First-principles data

TiMoCoAl [Pmmm]; EAM (force field) (remark: doubtful: it relaxed to a cell whose proportions differ from the given one's by over 8%); K0: 117 GPa
S [P3221]; PBEsol+D3(BJ); atomic volume: 20.7 Å³/atom [measured: S (Fddd): volume = 26.15 Å³/atom (293 K, diffraction)]
Zr2CN [R-3m]; LAK (remark: doubtful: it includes the strain energy of another functional's geometry); ΔE relative to the P3m1 configuration: -16.62 meV atom⁻¹
CdTi₄P₄S [I4/mmm], at 8 GPa; TPSS; calculated band gap: 0.00 eV
Co₂CuAg [P3m1]; PW91; net magnetization: 0.84 Bohr magnetons per atom
Cs2AuBiI6 [P4/mmm]; SCAN (remark: doubtful); mean density of states in a window of roughly ±0.2 eV centred on EF: 0.201 states/eV per atom
TaNbO₅ [I4mm]; LDA; formation energy from the elements: -2.93 eV/atom
Re2WMoO12 [P4mm]; SevenNet-0 (machine-learned potential); atomic volume: 14.1 Å³/atom
ScNbO₄ (scandium niobate) [Cmmm]; WC; calculated band gap: 2.09 eV [measured: ScNbO4 (monoclinic wolframite-type, P2/c): band gap = 4.8 eV (powder, UV-vis diffuse reflectance)]
GeSb2Te4, sheet, +1% uniaxial strain along a shortest lattice vector; PBE; energy relative to the unstrained structure: 0.567 meV atom⁻¹; σ2D (uniaxial, tensile positive): 0.813 N/m
LuTbTe₂ [R3̄m]; PET-OMat-S (machine-learned potential); softest optical mode frequency at q = 0 (negative if unstable): 46.32 cm⁻¹
β-Si3N4 [P63/m], +1.2% uniaxial strain along [11-20]; PBEsol; atomic volume: 10.5 Å³/atom [measured: unstrained Si3N4 (P63/m): volume = 10.40 Å³/atom (295 K, diffraction)]
Pb5SnS4Se2 [C2/m], -1.5% uniaxial strain along [010]; PBE; d_max from Pb to its first coordination shell: 3.082 Å; average transverse strain: 0.463 %
GeIn2S2Te2 [Imm2]; LDA (remark: doubtful: it includes the strain energy of another functional's geometry); formation energy from the elements: -0.26 eV/atom
rutile (titanium dioxide); PBE; lattice parameter a: 4.647 Å; lattice constant c: 2.968 Å; theoretical density: 4.139 g/cm^3; average nearest-neighbour interatomic distance: 1.960 Å; shortest Ti–neighbor distance in the first coordination shell: 1.960 Å; d_max from Ti to its first coordination shell: 2.004 Å [measured: a = 4.58, c = 2.95 Å (rutile), density = 4.1 g/cm³ (rutile, powder)]
W2MoReS8 [P-6m2], at 1 GPa; rev-vdW-DF2; atomic volume: 17.5 Å³/atom
HfSiO4 [Cmmm], +4.5% shear strain between [010] and [100]; PBEsol; electron effective mass m*: 0.53 m₀
MgCu2-type ZrV₂, +2.4% biaxial strain in the (001) plane, other dimensions held; LAK; mean density of states in a window of roughly ±0.2 eV centred on EF: 2.535 states/eV per atom
MgGeN₂ (magnesium germanium nitride) [R3̄m], +1.6% uniaxial strain along [0001], other dimensions held; PBE; static relative permittivity: 25.6
Hf₄CN₃ [I4/mmm], at 4 GPa; r2SCAN; calculated band gap: 0.00 eV
Co₃NiSiPb [P3m1], -1.5% uniaxial strain along [0001]; PBEsol; atomic volume: 12.7 Å³/atom
chalcopyrite MgSiP2 [I-42d]; PBE; calculated Eg (direct): 1.372 eV [measured: band gap = 2.34 eV (chalcopyrite, UV-vis-NIR transmittance)]
ScSbSe₃ [R3m]; r2SCAN; harmonic mean of the directional hole effective masses: 0.386 m₀
Nd₂ZnTiO₆ [P4/mmm]; rigid-ion Morse (force field); elastic modulus C44: 78.59 GPa; νH: 0.262; vL (polycrystal): 6.257 km/s; transverse wave speed cT in a polycrystalline solid: 3.553 km/s; θD from elastic constants: 509.1 K
CoNiGeSi [P2₁]; PBE; shortest Ni–neighbor distance in the first coordination shell: 2.360 Å; d_max from Ni to its first coordination shell: 2.898 Å
CSiO₄ [I4̄]; GW (G0W0 from PBE); calculated band gap: 9.81 eV
B5P2As2Sb [Imm2]; LDA; formation energy from the elements: -0.06 eV/atom
In₂PAs [P3m1]; PBE0; calculated Eg (direct): 1.233 eV
Ti₇NbN₈ [C2/m], +2% uniaxial strain along [100]; PBEsol; mean density of states in a window of roughly ±0.4 eV centred on EF: 0.420 states/eV per atom; energy relative to the unstrained structure: 4.705 meV atom⁻¹; σ (uniaxial, tension positive): 8.032 GPa
WCrO₆ [P4mm]; PBE; theoretical density: 4.863 g/cm^3; average nearest-neighbour interatomic distance: 1.723 Å; lattice parameter a: 5.109 Å; avg. NN distance at the Cr site (5 neighbors): 1.752 Å
ScAgSn₂O₆ [I4̄2m]; PET-OMat-S (machine-learned potential); softest optical mode frequency at q = 0 (negative if unstable): -261.5 cm⁻¹
Sr₂HfMnO₆ [P4/mmm], -1% uniaxial strain along [001]; PET-OMat-S (machine-learned potential) (remark: not the ground state); energy relative to the unstrained structure: 1.185 meV atom⁻¹; σ (uniaxial, tension positive): -2.978 GPa